| compound | space group | system | functional | result | experiment |
|---|---|---|---|---|---|
| ZrTa4Mo | Amm2 | -1.5% equibiaxial strain in (010) | r2SCAN | lattice parameter along the a axis 4.674 Å; unit-cell edge length b 3.351 Å; length of lattice vector c 13.84 Å; ρ_calc 13.96 g/cm³; average nearest-neighbor distance 2.783 Å; shortest center-to-vertex distance in the Ta coordination polyhedron 2.756 Å | - |
| Sc2S2Se | Immm | +4.5% shear strain between [001] and [100] | DD-RSH-CAM | calculated minimum direct band gap 2.830 eV | - |
| RhLiZnGa | Pm | +1.5% [001] uniaxial strain | r2SCAN | lattice parameter along the a axis 4.928 Å; unit-cell edge length b 4.184 Å; length of lattice vector c 5.399 Å; ρ_calc 7.367 g/cm³; average nearest-neighbor distance 2.470 Å; shortest center-to-vertex distance in the Rh coordination polyhedron 2.506 Å | - |
| K2MnFCl4 | P4/mmm | - | r2SCAN | ρ_calc 2.425 g/cm³; average nearest-neighbor distance 2.486 Å; lattice parameter along the a axis 7.074 Å; length of lattice vector c 4.022 Å; mean Mn-site bond distance (CN = 2) 2.011 Å | - |
| Ta2SiC | P6_3/mmc | - | r2SCAN | electronic DOS in a window of about ±0.2 eV centered on the Fermi energy 0.310 states/eV per atom | - |
| Mg4TeSeS10 | P-1 | at a pressure of 3 GPa | N12-SX | calculated E_gap 0.00 eV | - |
| SrMg3PbN4 | Cm | - | r2SCAN | conduction-band effective mass 0.16 mₑ | - |
| MgY2Cu2 | P4/mbm | - | HSE03 | electronic DOS in a window of about ±0.2 eV centered on the Fermi energy 0.963 states/eV per atom | - |
| La2CdZnP2O2 | P-4m2 | - | MACE-MPA-0 (machine-learned potential) | mean atomic volume 19.0 Å³ per atom | - |
| Ca3TiN3 | Cmcm | - | LDA | electronic DOS in a window of about ±0.4 eV centered on the Fermi energy 0.224 states/eV per atom | - |
| As2SSe2 | R-3m | +2.4% [11-20] uniaxial strain, lateral dimensions fixed | PET-OMat-S+D3(BJ) (machine-learned potential) | E(ε) − E(0) 4.011 meV atom⁻¹; uniaxial stress (tension positive) 2.331 GPa | - |
| Mn2Co3Ga | P-3m1 | - | PBEsol+SOC | electronic DOS in a window of about ±0.4 eV centered on the Fermi energy 0.723 states/eV per atom; highest spin magnetic moment among all atomic sites 2.650 Bohr magnetons; maximum absolute m_orb over all atomic sites 0.032 Bohr magnetons | - |
| face-centered cubic argon | - | -0.8% equibiaxial strain in (111) | LDA | E(ε) − E(0) 0.192 meV atom⁻¹; average in-plane normal stress (+ tensile, − compressive) -0.132 GPa | - |
| gray arsenic | R-3m | +1.2% equibiaxial strain in (0001) | PET-OMat-S+D3(BJ) (machine-learned potential) | lowest ω_opt(Γ) (< 0 if imaginary) 165.8 1/cm | - |
| Ni2SiO4 | Fd-3m | +3% biaxial strain in the (001) plane | PBEsol | mean atomic volume 9.5 Å³ per atom | unstrained Ni2SiO4 (Fd-3m): volume 9.30 Å³/atom (296 K, diffraction) |
| Rh7Al | Fm-3m | -0.75% biaxial strain in the (001) plane | r2SCAN | mean atomic volume 13.6 Å³ per atom | - |